Calculations on GaCl3 (gallium(III) chloride) in C2/m with MS2 yield a length of lattice vector a of 12.561 Å, a unit-cell parameter b of 7.073 Å, a length of lattice vector c of 7.320 Å and a beta of 126.99 °.
Calculations on trigonal antimony triiodide with HSEsol yield an atomic volume of 41.7 Å^3/atom. As measured, it has a volume of 42.20 Å³/atom (diffraction).
With PBE0, we obtain for skutterudite cobalt triphosphide a calculated Eg (direct) of 1.09 eV.
Calculations on eskolaite (chromium(III) oxide) with PBE+U (remark: in its own antiferromagnetic order) yield a total magnetic moment per atom of 0.00 μ_B/atom.
Calculations on WB4 (tungsten tetraboride) in P63/mmc with BLYP yield a bulk modulus B of 271 GPa. Measurements on WB4 (hexagonal hP10, P63/mmc) find a bulk modulus of 262.5 GPa (single crystal, 295 K, single-crystal X-ray diffraction under pressure to 54 GPa).
With GGA-PBEsol, we obtain for Ag5SbS4 in Cmc21 a formation energy from the elements of -0.10 eV/atom.
With HSE06+D3, we obtain for brucite (magnesium dihydroxide) (remark: the highest polar mode's) an ωTO(Γ) of 3901 cm^-1.
With B3LYP, we obtain for YAG (yttrium aluminum garnet) in Ia-3d a calculated Eg (direct) of 6.61 eV. When it is measured, the optical gap is 6.2 eV (garnet, approximate, ultraviolet absorption).
Calculations on TlPbI3 in Cmcm with HSE yield an atomic volume of 43.0 Å^3/atom. In experiments on it, the volume is 40.81 Å³/atom (diffraction).
With r²SCAN+rVV10, we obtain for Ag7PbP3S12 in P21/c a length of lattice vector a of 10.776 Å, a unit-cell parameter b of 9.770 Å, a length of lattice vector c of 21.185 Å and a beta of 118.89 °.
Calculations on rock-salt titanium mononitride in Fm-3m with r²SCAN0 yield a bulk modulus B of 324 GPa. In the lab, it shows a bulk modulus of 325 GPa (cubic).
With HSE, we obtain for rock-salt BaS in Fm-3m a static dielectric constant ε0 of 13.4. As measured, it has a static permittivity of 11.3.
Calculations on NdTe2 (neodymium ditelluride) in P4/nmm with BLYP (remark: 4f levels left out) yield a calculated bandgap energy of 0.00 eV. When it is measured, the band gap is 0.48 eV.
Calculations on InAlP2 in I-42d with optB88-vdW yield a calculated Eg (direct) of 1.64 eV. When Al0.5In0.5P (alloy, F-43m) is measured, the smallest direct gap is 2.69 eV (film, 5 K).
With RPA, we obtain for fluorite thoria (on the r2SCAN structure) a formation energy from the elements of -4.03 eV/atom. In experiments on it, the formation enthalpy is -1227 kJ/mol (thorianite, cubic, 298 K).
With r²SCANh, we obtain for NaSmP2S6 in P21/c (remark: 4f levels left out) a calculated bandgap energy of 3.79 eV.